Simulation summary

Crystal & Symmetry & Case & Method & Remark & Result & observed \\
\hline
Cr$_{4}$ZnSiC$_{2}$ & P$\bar{6}$m2, No. 187 & +1.6% equibiaxial strain in (0001), other strain components zero & PBEsol & - & N(E) within ~0.2 eV of E$_{F}$ 0.735 states/eV per atom; strain energy E$_{s}$ 6.757 meV/atom; average in-plane stress (σ$_{xx}$ + σ$_{yy}$)/2 (tensile > 0) 7.047 GPa & - \\
TiNF & F-43m & - & r²SCAN & - & volume per atom 9.8 Å^3/atom & - \\
ordered In$_{0.5}$Ga$_{0.5}$N & Cm, No. 8 & - & PBEsol & - & electron effective mass m* 0.06 m_e & - \\
PbTaO$_{3}$ & Pm$\bar{3}$m, No. 221 & P = 20 GPa & PBE & - & volume per atom 12.5 Å^3/atom & - \\
Ti$_{5}$ZrN$_{6}$ & P$\bar{3}$m1, No. 164 & - & PBE & - & N(E) within ~0.4 eV of E$_{F}$ 0.422 states/eV per atom & - \\
Au$_{3}$Pd$_{3}$Sn$_{2}$ & Pm, No. 6 & - & PBE & - & ⟨d$_{NN}$⟩ (Pd site, 11-fold coordination) 2.936 Å & - \\
SnSi3C2Ge2 & Pmm2 & +3% biaxial strain in the (001) plane & r²SCAN & - & N(E) within ~0.2 eV of E$_{F}$ 0.218 states/eV per atom; strain energy E$_{s}$ 16.64 meV/atom; average in-plane stress (σ$_{xx}$ + σ$_{yy}$)/2 (tensile > 0) 5.131 GPa & - \\
ordered WSe$_{0.5}$Te$_{1.5}$ & P$\bar{3}$m1, No. 164 & - & PBE & - & calculated E$_{gap}$ 0.47 eV & - \\
Al$_{4}$B$_{3}$P$_{7}$ & Cm, No. 8 & -0.5% isotropic strain within the (001) plane & PBE & - & strain energy E$_{s}$ 0.609 meV/atom; average in-plane stress (σ$_{xx}$ + σ$_{yy}$)/2 (tensile > 0) -1.138 GPa & - \\
ordered InGa$_{0.5}$Al$_{0.5}$O$_{3}$ & Cm, No. 8 & - & PBE & - & shortest bond length from O to its first coordination sphere 1.846 Å; maximum distance from O to its first-shell neighbors 2.213 Å & - \\
Ti$_{3}$TaCo$_{12}$ & R$\bar{3}$m, No. 166 & - & PBE & - & N(E) within ~0.4 eV of E$_{F}$ 1.170 states/eV per atom & - \\
K2PtC2 & P-3m1 & - & LDA & without LO-TO splitting & highest phonon wavenumber at q = 0 (without LO–TO splitting) 1817 cm^-1 & highest zone-centre phonon = 1840 cm⁻¹ (powder, Raman) \\
BaCa$_{2}$Co$_{6}$O$_{12}$ & P$\bar{6}$, No. 174 & - & r²SCAN & - & largest single-site spin moment (m$_{max}$) 2.880 μB & - \\
ordered InTe$_{0.5}$Se$_{0.5}$ & Cm, No. 8 & - & PBE+D3(BJ) & - & shortest bond length from In to its first coordination sphere 2.699 Å; maximum distance from In to its first-shell neighbors 2.910 Å & - \\
BN & - & two-dimensional (2D) nanosheet & LDA & - & conduction band minimum below the vacuum level 1.71 eV & - \\
GeSi$_{2}$N$_{4}$ & Pm, No. 6 & uniaxially strained by +1% along [100] & HSE06@PBE & - & calculated smallest direct gap 5.030 eV & - \\
ordered In$_{0.5}$Ga$_{0.5}$Se & P4/mmm, No. 123 & +4.5% isotropic strain within the (001) plane & vdW-DF-cx & doubtful & ⟨v$_{F}$⟩ 7.534 10⁵ m/s; strain energy E$_{s}$ 22.52 meV/atom & - \\
4H-GaSe & - & - & PET-MAD-S 1.6+D3(BJ) (machine-learned potential) & - & E$_{f}$ -0.69 eV atom⁻¹ & GaSe (P-6m2): formation enthalpy = -159 kJ/mol, or -0.824 eV/atom (298 K) \\
Ga$_{3}$P$_{2}$As & Cc, No. 9 & - & LDA & - & hole effective mass (harmonic mean over directions) 0.151 m_e & - \\
Bi4GeTe7 & P-3m1 & - & LDA & - & calculated E$_{gap}$ 0.31 eV & band gap = 0.17 eV (layered, alternating Bi2Te3 quintuple and GeBi2Te4 septuple layers, PbBi4Te7 type, single crystal, 23 K, ARPES) \\
NiSi$_{2}$ & Fm$\bar{3}$m, No. 225 & - & r²SCAN & - & volume per atom 13.1 Å^3/atom & volume = 13.17 Å³/atom (diffraction) \\
NbMoS$_{4}$ & Pm, No. 6 & - & PBE+D3(BJ) & - & mass density 4.984 g/cm^3; average nearest-neighbour interatomic distance 2.416 Å; a 5.608 Å; b-axis lattice constant 3.232 Å; lattice parameter c 6.123 Å; angle β between the conventional lattice vectors a and c 107.9 ° & - \\
Ti3MoSi8 & C222 & +1% biaxial strain in the (001) plane & PBEsol & - & maximum distance from Si to its first-shell neighbors 3.205 Å; ε$_{zz}$ (z normal to the (001) plane) -0.328 % & - \\
ordered NiGe$_{0.25}$Si$_{0.75}$ & Pm, No. 6 & shear strain of +3.38% between the [001] and [100] directions & PBE & - & average nearest-neighbour interatomic distance 2.305 Å; shortest bond length from Si to its first coordination sphere 2.265 Å; maximum distance from Si to its first-shell neighbors 2.767 Å & - \\
ReSSe & P6$_{3}$mc, No. 186 & - & PBE+D3(BJ) & - & bulk modulus K 57 GPa & - \\
ordered In$_{0.2}$Al$_{0.8}$P & R3m, No. 160 & uniaxially strained by +0.5% along [0001] & PET-OMat-S (machine-learned potential) & - & volume per atom 22.0 Å^3/atom & - \\
Ba2PbNbO6 & P4/mmm & - & r²SCAN & - & mass density 7.093 g/cm^3; average nearest-neighbour interatomic distance 2.217 Å; a 6.102 Å; lattice parameter c 4.217 Å; ⟨d$_{NN}$⟩ (Nb site, 6-fold coordination) 2.009 Å & - \\
ZnSe & F$\bar{4}$3m, No. 216 & keeping the ZnS lattice & LDA (VWN) & - & calculated E$_{gap}$ 1.67 eV & unstrained ZnSe (F-43m): band gap = 2.67 eV (300 K, direct) \\
CaCu5-type YCo$_{5}$ & - & uniaxially strained by -2.25% along [0001] & LDA & doubtful: the smearing may have much effect on the result & largest single-site spin moment (m$_{max}$) 1.384 μB & unstrained YCo5 (CaCu5 type, P6/mmm): ordered moment = 1.72 μB (for Co, 3g site, neutron diffraction) \\
Zn4Si3GeN8 & P1 & - & PBE0@PBE & - & calculated E$_{gap}$ 5.32 eV & - \\
Ti$_{4}$AlC$_{2}$As & P$\bar{6}$m2, No. 187 & uniaxially strained by +3% along [1$\bar{1}$00] & MACE-MPA-0 (machine-learned potential) & - & volume per atom 13.7 Å^3/atom & - \\
In$_{2}$ScAlO$_{6}$ & P4/mmm, No. 123 & - & MACE-MPA-0 (machine-learned potential) & - & second-order elastic constant C$_{44}$ 32.93 GPa; VRH Poisson's ratio 0.329; v$_{L}$ (polycrystal) 6.089 km s⁻¹; isotropic aggregate V$_{S}$ 3.073 km s⁻¹; Debye temperature from elastic wave velocities 448.9 K & - \\